Computed values

| Crystal | Space group | Case | Method | Remark | Cell volume per atom [Å^3/atom] | measured |
|---|---|---|---|---|---|---|
| Ag2SiS3 | Cmc21 | - | r2SCAN+D3(BJ)-ATM | - | 21.0 | - |
| CO2 (carbon dioxide) | R-3c | pressurized to 3 GPa | HSE06+D3(BJ) | - | 12.2 | CO2 (Pa-3) at ambient pressure: volume = 14.82 Å³/atom (150 K, diffraction) |
| Ca6Pd2SbAu3 | Immm | - | HSE06 | - | 24.4 | - |
| YTaAl4 | F-43m | - | PET-MAD-S 1.6 (machine-learned potential) | - | 17.4 | - |
| Cd2Zn3SSe4 | R3m | biaxially strained by -1.5% in the (11-20) plane | PET-OMat-S+D3(BJ) (machine-learned potential) | - | 23.9 | - |
| CdIn2HfO6 | R3 | - | MACE-MPA-0 (machine-learned potential) | - | 13.4 | - |
| Mg2Sc2Ni | I4/mmm | biaxially strained by +2% in the (001) plane | MACE-MPA-0 (machine-learned potential) | - | 20.8 | - |
| InGaAlN3 | P3m1 | pressurized to 2.5 GPa | PET-MAD-S 1.6+D3(BJ) (machine-learned potential) | - | 12.1 | - |
| KNa2P | Pmmn | +0.75% biaxial strain in the (001) plane | WC | - | 28.0 | - |
| zinc blende germanium carbide | F-43m | - | AM05 | - | 11.9 | - |
| ScTaO4 (scandium orthotantalate) | C2/c | biaxially strained by -2.4% in the (001) plane | GGA-PBEsol | - | 10.6 | - |
| BaCo2GeP | I4mm | - | GGA-PBEsol | - | 18.0 | - |
| Na2PbGeTe2Se2 | Fmm2 | - | PET-MAD-S 1.6 (machine-learned potential) | doubtful: it relaxed to a cell whose proportions differ from the given one's by over 8% | 29.0 | - |
| In3AlPAs3 | Pmm2 | - | r²SCAN | - | 26.3 | - |
| In3AlPSb3 | Amm2 | - | r2SCAN+SOC | - | 31.2 | - |
| Cs2O8IBr | I-4m2 | - | SG4 | - | 22.0 | - |
| MgZn4Se5 | I-4m2 | biaxially strained by -4.5% in the (001) plane | GGA-PBEsol | - | 22.1 | - |
| Lu3CuAg2O6 | C2/m | - | r²SCAN | - | 15.2 | - |
| Cd4Co | I4/m | - | HSE06 | - | 18.9 | - |
| BGe2P | I-42d | - | r²SCAN | - | 16.8 | - |
| InGa6N5As2 | R3m | - | PET-MAD-S 1.6 (machine-learned potential) | - | 14.7 | - |
| SrPdZn | P-6m2 | - | HSE06 | - | 24.6 | - |
| AgHg2GaTe4 | I-42m | - | r²SCAN | - | 33.0 | - |
| CsNaMg2As2 | P4mm | - | r²SCAN | - | 29.2 | - |
| Cs2Ag2SeTe | P4mm | - | GGA-PBEsol | - | 31.5 | - |
| 3R-tungsten disulphide | R3m | uniaxial strain ∥ [11-20]: +3.6% | r2SCAN+D3(BJ) | - | 18.3 | unstrained WS2 (R3m): volume = 17.74 Å³/atom (diffraction) |
| CaGa4 | I4/mmm | - | r²SCAN | - | 19.8 | - |
| LiVTe2 | P63/mmc | biaxially strained by +2% in the (0001) plane | HSE06 | - | 21.6 | - |
| In3GaN4 | R-3m | - | PET-OMat-S (machine-learned potential) | - | 12.2 | - |
| InGa6As5Sb2 | Imm2 | - | r²SCAN | - | 25.2 | - |
| Ti3VC2N2 | R-3m | - | r²SCAN | - | 9.6 | - |
| Ba4O3 | P-43m | - | r²SCAN | - | 31.7 | - |